Al₄Co₅Mn in P4/mmm, #123 (pressurized to 5 GPa) was studied in DFT (PBEsol), where its V/N equals 11.0 A^3/atom.

Within OFR2, Cd₂Y₃ in P4/mmm, #123 (pressurized to 6 GPa) is found to have a V/N of 24.5 A^3/atom.

Within PET-OMat-S (machine-learned potential), HfO₄Sn in C2/m, #12 is found to have a V/N of 14.7 A^3/atom.

AuCu₃S₂ in R32, #155 was studied in MACE-MPA-0 (machine-learned potential), where its V/N equals 21.0 A^3/atom.

Co₂FePt₄Ru₂ in Cm, #8 was studied in DFT (r2SCAN), where its V/N equals 13.9 A^3/atom.

Hf₂SnTe₁₀V₂ in P-3m1, #164 was studied in r2SCAN+rVV10, where its V/N equals 29.3 A^3/atom.

As measured, Cu2Si2U (I4/mmm) has a volume of 15.75 Å³/atom (diffraction). Within DFT (PBEsol), Cu₂Si₂U in I4/mmm, #139 is found to have a V/N of 15.1 A^3/atom.

Within DFT (r2SCAN), K2SrPbI6 in Fm-3m is found to have a V/N of 51.8 A^3/atom.

CsHTe in P2₁/m, #11 was studied in PBEsol+D4, where its V/N equals 35.4 A^3/atom.

MgTe₇Zn₆ in R3m, #160 was studied in DFT (r2SCAN), where its V/N equals 29.3 A^3/atom.

B₆V₅ in Cmmm, #65 was studied in PET-OMat-S (machine-learned potential), where its V/N equals 8.8 A^3/atom.

As₄Te₅ in P2₁/m, #11 was studied in HSE06+D3, where its V/N equals 33.3 A^3/atom.

AgNiSn₂ in P2₁/m, #11 was studied in DFT (PBEsol), where its V/N equals 18.6 A^3/atom.

Experimentally, Li2GeO3 (Cmc21) has a volume of 10.66 Å³/atom (diffraction). Within hybrid DFT (HSE06), lithium metagermanate in Imm2, #44 is found to have a V/N of 10.5 A^3/atom.

MgRh₂Ta in P4/mmm, #123 was studied in PBEsol+SOC (remark: doubtful: it relaxed to a cell whose proportions differ from the given one's by over 8%), where its V/N equals 15.4 A^3/atom.

Within SevenNet-l3i5+D3(BJ) (machine-learned potential), BrC₅Cl₃OS in P2₁/c, #14 is found to have a V/N of 20.2 A^3/atom.

Within DFT (PBEsol), InSc₂Se in R3m, #160 is found to have a V/N of 21.9 A^3/atom.

LaLuAl2O6 in P-3m1 was studied in DFT (r2SCAN), where its V/N equals 12.4 A^3/atom.

Within DFT (r2SCAN), Sc2NiC4 in Ibam is found to have a V/N of 11.2 A^3/atom.

ordered SrTa₀.₅Nb₀.₅NO₂ in P4cc, #103 was studied in DFT (r2SCAN), where its V/N equals 13.3 A^3/atom.

Within HISS, TiNb11 in Cmmm is found to have a V/N of 17.8 A^3/atom.

GaHfNi in P-62m, #189 (ε_biax = +1.5% in the (0001) plane) was studied in DFT (r2SCAN), where its V/N equals 15.3 A^3/atom.

ordered Nb₀.₇₅Ta₀.₂₅Ru in P4/mmm, #123 was studied in MACE-MPA-0 (machine-learned potential), where its V/N equals 16.2 A^3/atom.

TaW₅ in P4/mmm, #123 (ε_biax = +1% in the (001) plane) was studied in SG4, where its V/N equals 16.2 A^3/atom.